Compound; Symmetry; System; measured; Method; Remark; Result
CuTi2O5; C2/c; neutral O vacancy (4-fold site), 32-atom cell; -; r2SCAN; -; largest spin moment on one atom 0.505 μB
trigonal Hg3Mg6SeS5Te3; P31m; -; -; r2SCAN+D3(BJ); -; hole mass (harmonic mean over directions) 0.252 m_e
orthorhombic NbPtSi; Pnma; -; -; r2SCAN+rVV10; doubtful: it includes the strain energy of another functional's geometry; energy of formation -0.87 eV/atom
Nb4CrSi3; -; film with its surfaces parallel to the (101) planes, approximately 9 Å thick, with V on the outermost Nb sites; -; HSE06; -; work function 4.42 eV
In4Al3As2Sb5; Cm; -; -; r2SCAN; -; "lattice constant a 7.664 Å; lattice constant b 4.425 Å; lattice constant c 25.51 Å"
cubic PtSbAs; P2_13; neutral As(Pt), 48-atom simulation cell; -; r2SCAN; -; "mean outward shift of the defect site's first shell of neighbours 0.107 Å; largest shift of a host atom 0.125 Å"
monoclinic Rh2ZnB; P2_1/m; neutral Rh(Zn), 32-atom simulation cell; -; r2SCAN; -; "mean outward shift of the defect site's first shell of neighbours -0.004 Å; largest shift of a host atom 0.093 Å"
chalcopyrite zinc tin diphosphide; -; Te(Zn), 25% Te substitution; undoped ZnSnP2 (I-42d): band gap 1.67 eV (295 K, band-to-band photoluminescence); HSE06; -; "computed widest gap near the Fermi level 0.740 eV; computed gap between filled and empty levels 0.740 eV"
Cd2SnO4; Pbam; (110) surface, 9.7 Å film; -; vdW-DF-cx; doubtful: it includes the strain energy of another functional's geometry; surface energy 1.36 J/m2
tetragonal Sc4TiIr5; P4/mmm; -; -; PET-OMAD-S (machine-learned potential); -; "shear modulus (Hill average) 63.43 GPa; Young's modulus (Hill average) 169.5 GPa; elastic constant C11 256.2 GPa; elastic constant C12 108.4 GPa; elastic constant C13 155.3 GPa; elastic constant C33 199.9 GPa"
astatine; -; Te(At) in a sheet, site fraction 1/32; -; LDA; -; electron affinity 5.92 eV
cubic Hf2C; Fd-3m; (110) slab, 8.1 Å slab; -; BLYP; doubtful: it includes the strain energy of another functional's geometry; surface energy 2.49 J/m2
hexagonal Ca2AgAuAs2; P-6m2; (11-20) slab, 4.4 Å slab; -; HSE12s; -; computed smallest direct gap 1.190 eV
Sc6As2S; C2/m; (110) surface, 14.1 Å film; -; LDA; -; work function 3.54 eV
orthorhombic TaW3; Immm; (010) slab, 4.5 Å slab; -; optB86b-vdW; -; density of states within about 0.2 eV of the Fermi level 1.222 states/eV per atom
trigonal TiVN; P3m1; (11-20) slab, 5.8 Å slab; -; optB88-vdW; doubtful: it includes the strain energy of another functional's geometry; surface energy 3.11 J/m2